Computed values

Ag₂ZnSiTe₃S (Cm, #8); Boltzmann equation in r2SCAN; share of the lattice thermal conductivity that is tunnelling between modes at 300 K by the Boltzmann equation in r2SCAN: 12.47 %; ratio of the best direction's lattice thermal conductivity to the worst's at 300 K by the Boltzmann equation in r2SCAN: 1.45; lattice thermal conductivity in its worst direction at 300 K by the Boltzmann equation in r2SCAN: 0.67 W/(m K); mean width of the phonons, as a share of their frequency, at 300 K by the Boltzmann equation in r2SCAN: 4.67 %; mean lattice thermal conductivity at 300 K by the Boltzmann equation in r2SCAN: 0.83 W/(m K)
Gd₂SiI₂ (P3̄m1, #164); HSE06; calculated band gap: 0.49 eV
MgSb (P4/nmm, #129), (101)-oriented surface; r²SCAN; surface energy: 0.17 J/m2
MoAl₁₂ (Im3̄, #204); r²SCAN; shear modulus: 65 GPa; Young's modulus: 158 GPa
Mo5B3 (I4/mcm); r²SCAN; volume: 11.7 Å³/atom
(NO₂)SbF₆ (nitryl hexafluoroantimonate) (Cmmm, #65); HSE06; calculated least direct gap: 5.82 eV
Ba₂Mn₂Bi₂O (P6₃/mmc, #194); r²SCAN; formation energy: -1.26 eV/atom
Cu2MgSiTe3Se (Cm); r2SCAN with independent particles and HSE06's gap, at long wavelengths; long-wave birefringence by independent particles: 0.143; long-wave refractive index by independent particles: 2.86
K₂NaInSb₂ (Cmce, #64); Boltzmann equation in the hybrid HSE06; share of the lattice thermal conductivity that is tunnelling between modes at 300 K by the Boltzmann equation in HSE06: 10.56 %; ratio of the best direction's lattice thermal conductivity to the worst's at 300 K by the Boltzmann equation in HSE06: 2.20; lattice thermal conductivity in its worst direction at 300 K by the Boltzmann equation in HSE06: 0.68 W/(m K); mean width of the phonons, as a share of their frequency, in HSE06 at 300 K: 2.0 %; mean lattice thermal conductivity in HSE06 at 300 K: 1.2 W/(m K)
SrMg₂As₂ (P3̄m1, #164); r²SCAN; lattice thermal conductivity in its best direction at 300 K by the Boltzmann equation in r2SCAN: 8.30 W/(m K)
TaTe₅ (Cmcm, #63); r2SCAN, for the best-conducting or the mean polarisation (remark: above a zero of ε1 at 1.51 eV that is too damped to count); energy of the lowest plasmon for the best-conducting or the mean polarisation: 17.82 eV
PrRhGe (Pnma); r²SCAN; density: 8.62 g/cm³; energy above competing phases: 28 meV/atom; states at Fermi level: 0.68 per eV per atom
Ni₇Ir₃ (C2/m, #12); r²SCAN; largest atomic moment: 0.92 μB; magnetisation: 0.79 T; size of the spin polarisation at Fermi level: 56 %; lead of parallel spins over the best other order: 20 meV per magnetic atom
alpha-PdSn₂; r2SCAN+rVV10; formation energy: -0.37 eV/atom; vs experimental value: formation enthalpy -150 kJ/mol (at 300 K, by direct drop calorimetry)
MgZn₂S₃ (Cmc2₁, #36); HSE06; lattice thermal conductivity along a at 300 K by the Boltzmann equation in HSE06: 14.47 W/(m K); lattice thermal conductivity along b at 300 K by the Boltzmann equation in HSE06: 15.37 W/(m K); lattice thermal conductivity along c at 300 K by the Boltzmann equation in HSE06: 16.71 W/(m K); free path beyond which half of the heat is carried at 300 K by the Boltzmann equation in HSE06: 284.4 nm; mean lattice thermal conductivity with one isotope of each element at 300 K by the Boltzmann equation in HSE06: 15.97 W/(m K); share of the heat-carrying phonons' scattering that is by four-phonon collisions at 300 K by the Boltzmann equation in HSE06: 9.4 %
Cu₂SiS₃ (Cmc2₁, #36); r²SCAN; volume: 17.4 Å³/atom
NdYI3 (C2/m); r²SCAN; electronic permittivity by r2SCAN: 7.97
SrCa4O5 (C2/m); full matrix elements in PBEsol, on HSE06's bands; electron mobility from full matrix elements: 78 cm²/(V s)
HgCd₂Se₃ (Cc, #9); r2SCAN+rVV10; lattice thermal conductivity in its best direction at 300 K by the Boltzmann equation in r2SCAN: 0.76 W/(m K)
zircon (ZrSiO₄); PBE0; electronic permittivity: 3.66; lowest optical vibration at Γ: 146 cm⁻¹; highest vibration at Γ, with the longitudinal shift: 1111 cm⁻¹; vs experimental value: electronic permittivity 3.84 (zircon, at optical frequencies, approximate)
ZnInAsSe (R3m, #160); HSE06 (remark: with a line 93% as strong at 235 cm⁻¹); frequency of the strongest infrared line in HSE06: 162 cm⁻¹
CaMnSnO₄ (Pmc2₁, #26); HSE06; formation energy: -2.16 eV/atom
Hg₅Te₄Se (R3m, #160); HSE06 with spin-orbit coupling; separation of the Weyl points nearest the Fermi level by HSE06: 0.00 Å⁻¹; log10 of the conduction electrons per cm³ at 300 K by HSE06: 18.3
8H-carborundum; r2SCAN+rVV10; density: 3.23 g/cm³; energy above competing phases: -324 meV/atom; cohesive energy: 6.59 eV/atom; vs experimental value: SiC (6H, P63mc): density 3.22 g/cm³ (ceramic, hot pressed, 92% 6H with minor other polytypes, minimal porosity); SiC (phase not stated): cohesive energy 1230 kJ/mol